{"formula": "B₂HgO₆Sr₂", "sg": "R3̄m, #166", "case": "-2% biaxial strain parallel to (0001)", "xc": "GGA-PBEsol", "electron effective mass [m_e]": 0.39}
{"formula": "LiMo₃S₆", "sg": "P3̄m1, #164", "case": "pressurized to 4.5 GPa", "xc": "PBE+D3(BJ)", "(V − V0)/V0 [%]": -5.796}
{"formula": "CaH₄MgO₄", "sg": "C2/m, #12", "xc": "r²SCAN+D3(BJ)", "ΔHf [eV/atom]": -1.95}
{"formula": "GaAlNAs", "sg": "P3m1", "xc": "SevenNet-l3i5 (machine-learned potential)", "volume per atom [A^3/atom]": 17.1}
{"formula": "Al₂NP", "sg": "P3m1, #156", "xc": "PBE+D3(BJ)", "ΔHf [eV/atom]": -0.52}
{"formula": "6H-silicon carbide", "sg": "P6₃mc, #186", "case": "initial structure: P63mc", "xc": "vdW-DF-C09", "remark": "doubtful: it includes the strain energy of another functional's geometry", "ΔHf [eV/atom]": -0.26, "expt.": "formation enthalpy -65.2 kJ/mol (6H, 298 K)"}
{"formula": "rock-salt potassium chloride", "sg": "Fm3̄m, #225", "xc": "PET-OMAD-S (machine-learned potential)", "ΔHf [eV/atom]": -1.99, "expt.": "formation enthalpy -436.5 kJ/mol (298 K)"}
{"formula": "B20 CoSi", "sg": "P213", "case": "on the lattice of CoGe", "xc": "GGA-PBEsol", "incompressibility [GPa]": 109, "expt.": "unstrained CoSi (P213): bulk modulus 207 GPa"}
{"formula": "SnGeSi4O12", "sg": "C2", "case": "-2.4% biaxial strain in the (001) plane", "xc": "HSE06@PBE", "calculated bandgap energy [eV]": 5.61}
{"formula": "PdPtSe₂", "sg": "P3̄m1, #164", "xc": "GGA-PBEsol", "density of states within about 0.2 eV of the Fermi energy [states/eV per atom]": 0.509, "arithmetic mean of the Voigt and Reuss shear moduli [GPa]": 9.79, "Young's modulus (Voigt–Reuss–Hill average) [GPa]": 28.69, "elastic tensor component C11 [GPa]": 152.5, "elastic tensor component C12 [GPa]": 140.1, "elastic tensor component C13 [GPa]": 112.7}
{"formula": "In2GaAlO6", "sg": "R3", "case": "+0.8% biaxial strain in the (0001) plane", "xc": "PBE0@PBE", "calculated minimum direct band gap [eV]": 4.268}
{"formula": "GeIrPt₃Si₃", "sg": "Pm, #6", "xc": "r²SCAN+rVV10", "calculated bandgap energy [eV]": 0.00}
{"formula": "BaIn₂", "sg": "P4/nmm, #129", "case": "under uniaxial strain of -1.5% in the [110] direction", "xc": "PBE+D3", "energy difference ΔE with respect to the unstrained lattice [meV/atom]": 0.778}
{"formula": "AuNiZn₂", "sg": "Fm3̄m, #225", "xc": "GGA-PBEsol", "density of states within about 0.2 eV of the Fermi energy [states/eV per atom]": 0.417, "average vF [10⁵ m/s]": 8.284}
{"formula": "AlN₂Y", "sg": "R3̄m, #166", "xc": "GGA-PBE", "volume per atom [A^3/atom]": 11.6}
{"formula": "Fe2Si3", "sg": "P-4c2", "xc": "GGA-PBEsol", "unit-cell parameter a [Å]": 5.275, "c-axis lattice parameter [Å]": 8.377, "density [g/cm^3]": 5.584, "average nearest-neighbor distance [Å]": 2.198, "minimum first-shell distance around Si [Å]": 2.182, "longest center-to-vertex distance in the Si coordination polyhedron [Å]": 2.422}